Within HSE, the (010) surface of monoclinic Ba1 Cu1 La1 S3 (space group P21/m) (film 4.1 angstroms in thickness) is found to have a computed minimum direct band gap of 2.727 eV.
The (11-20) surface of trigonal Al1 In1 P1 Sb1 (space group P3m1) (film 6.3 angstroms in thickness) was studied in HSE, where its computed minimum direct band gap equals 1.208 eV.
Within HISS, the (101) surface of tetragonal scheelite BiVO4 (space group I41/a) (9.3 Å film) is found to have a computed minimum direct band gap of 4.447 eV.
Within r²SCAN+rVV10, the (001) surface of monoclinic Ga1 O4 Ta1 (space group C2/m) (film 19.1 angstroms in thickness) is found to have a computed minimum direct band gap of 4.390 eV.
Within HSE, the (100) surface of monoclinic Ag1 S2 Sb1 (space group P2/c) (film 9.8 angstroms in thickness) is found to have a computed minimum direct band gap of 1.788 eV. When bulk Ag1 S2 Sb1 (miargyrite, monoclinic, Cc) is measured, the band gap is 1.72 eV (powder, diffuse reflectance spectroscopy).
Within r²SCAN+SOC, the (100) surface of monoclinic Ba2 Cd2 Cu2 S5 (space group C2/m) (film 6.6 angstroms in thickness) is found to have a computed minimum direct band gap of 1.392 eV. Measurements on bulk Ba2 Cd2 Cu2 S5 (C2/m) find a band gap of 2.21 eV (UV-vis diffuse reflectance).
Within HSE, the (110) surface of Sr2RuH6 (space group Fm-3m) (10.6 Å film) is found to have a computed minimum direct band gap of 3.025 eV.
The (110) surface of orthorhombic Cs2 S1 (space group Pnma) (film 13.5 angstroms in thickness) was studied in HSE, where its computed minimum direct band gap equals 2.296 eV.
The (010) surface of BaAgF5 (space group P-1) (13.5 Å film) was studied in HISS, where its computed minimum direct band gap equals 4.004 eV.
Within HSE12, the (010) surface of orthorhombic Cd1 Mg1 S2 (space group Pna21) (film 8.1 angstroms in thickness) is found to have a computed minimum direct band gap of 3.966 eV.
Within HSEsol, the (010) surface of α-RuP4 (film 4.7 angstroms in thickness) is found to have a computed minimum direct band gap of 0.993 eV. Experiment gives bulk RuP4 (r, CdP4 type, P21/c) a band gap of 0.38 eV (powder, 300 to 500 K, thermal gap, twice the resistivity activation energy, resistivity vs temperature).
The (001) surface of monoclinic F8 Mg1 Y2 (space group C2/m) (film 12.9 angstroms in thickness) was studied in HISS, where its computed minimum direct band gap equals 9.467 eV.